Calculated properties

Within r2SCAN+rVV10, CsNaBiS2 (Pc, monoclinic) is found to have a bulk modulus B_0 of 18 GPa.
Within r²SCAN, Y6Mg5Si4 (Immm, orthorhombic) is found to have a modulus of elasticity in shear of 32 GPa and a Young's modulus E of 81 GPa.
Ti9C6Bi2 (C2/m) was studied in r²SCAN, where its crystal density equals 6.44 g/cm3, its energy above the lowest-energy combination of other phases equals 9 meV atom⁻¹, its cohesion energy equals 6.26 eV per atom and its total density of states (TDOS) at E_F equals 0.43 per eV per atom.
A (211) slab of Zr2MoSi2 (P4/mbm, tetragonal) was studied in r²SCAN, where its E_vac − E_F equals 4.13 eV.
BaSrZr2Nb2Ge2O2 (P4/nmm, tetragonal) was studied in r²SCAN, where its modulus of elasticity in shear equals 54 GPa and its Young's modulus E equals 140 GPa.
Within r²SCAN, Si5O9Te (P21) is found to have a net spin moment of 0.00 μB/atom.
In experiments on RbBiS2 (R-3m), the band gap is 1.36 eV (300 K, thermal gap). Within G0W0 with spin-orbit coupling, RbBiS2 (R-3m, rhombohedral) is found to have a calculated VBM–CBM gap of 1.73 eV.
Within r²SCAN, chromium niobate (I4_1md, tetragonal) is found to have a mean atomic volume of 10.9 Å³ per atom.
The (01-14) surface of Hf5TiC6 (P-3m1) was studied in r²SCAN, where its E_vac − E_F equals 4.19 eV.
A (102) slab of lanthanum copper oxysulfide (P4/nmm, tetragonal) was studied in r²SCAN, where its surface formation energy equals 0.65 J/m2.
Within r²SCAN, a (0001) slab of Ta4IrC3 (P6_3/mmc, hexagonal) is found to have a surface formation energy of 2.50 J/m2.
Within r²SCAN, Zr3Ta2Ga3C (P4/mmm, tetragonal) is found to have a net spin moment of 0.00 μB/atom.
PbTiI6 (P-31c, trigonal) was studied in r2SCAN+rVV10, where its calculated smallest direct band-gap energy E_g,dir equals 1.13 eV.
Within r²SCAN, Zr7Sn2C6 (P-3m1) is found to have a modulus of elasticity in shear of 111 GPa and a Young's modulus E of 274 GPa.
Within r²SCAN, a (100) slab of Pd3Ag (Pm-3m, cubic) is found to have a surface formation energy of 1.59 J/m2.
Within r²SCAN, Pd11Ag24Sb (Cm, monoclinic) is found to have a mean atomic volume of 16.6 Å³ per atom.
ThAsI (Pnma, orthorhombic) was studied in HSE06, where its calculated VBM–CBM gap equals 1.23 eV.
Ba7Bi2O12 (R32, rhombohedral) was studied in the study of doping limits (r2SCAN+rVV10, against HSE06's band edges), where its CBM energy minus n-type Fermi-level pinning energy equals 0.42 eV.
Within r²SCAN, a (010) slab of Pt3Ru2IrO12 (Cmmm, orthorhombic) (slab: large) is found to have a r2SCAN-calculated adsorption energy E_ads for NH3 of -2.08 eV.
Within r²SCAN, Y5Ge3C (P63/mcm) is found to have a formation energy from the elements of -0.86 eV per atom.
Within r²SCAN, SrZrTeO6 (P312, trigonal) is found to have a bulk modulus B_0 of 95 GPa.
The (100) surface of HfTaC2 (I41/amd) was studied in r²SCAN, where its surface formation energy equals 1.72 J/m2.
Within HSE06, Ga8SbAs7 (C2, monoclinic) is found to have a calculated VBM–CBM gap of 1.18 eV.
Within RPBE, a (001) slab of CoPt2 (I4/mmm, tetragonal) (slab: large) is found to have an energy of hydrogen adsorption with the revised Perdew–Burke–Ernzerhof (RPBE) functional of -0.23 eV, a RPBE adsorption energy of CO of -1.17 eV and a RPBE adsorption energy of H relative to that of CO of 0.93 eV.
Os4ZnAl6Si (P4mm, tetragonal) was studied in r²SCAN, where its modulus of elasticity in shear equals 153 GPa and its Young's modulus E equals 369 GPa.
A (101) slab of HfNiGe (Pnma, orthorhombic) was studied in r²SCAN (remark: on (101), nearest to Hf and Ni), where its dissociative chemisorption energy of CH4 with fragments on neighbouring sites at the r²SCAN level equals -0.92 eV.
Within r2SCAN+rVV10, ZrInB (P-3m1, trigonal) is found to have a mean atomic volume of 16.7 Å³ per atom.
A (211) slab of MnAl3As4 (P-43m, cubic) was studied in r²SCAN, where its surface formation energy equals 0.80 J/m2.
Within r²SCAN, a (10-11) slab of Co3Sn6RuTe6 (R-3, rhombohedral) (slab: large) is found to have a fluorine adsorption energy calculated with the r²SCAN functional of -0.78 eV.
Within r²SCAN, BaCu2GeSe2S2 (Ama2, orthorhombic) is found to have a calculated VBM–CBM gap of 1.38 eV.
NiCuSb2 (Pmma, orthorhombic) was studied in r²SCAN, where its bulk modulus B_0 equals 104 GPa.
Within r²SCAN, Ti2V2O9 (C2/m, monoclinic) is found to have a formation energy from the elements of -2.83 eV per atom.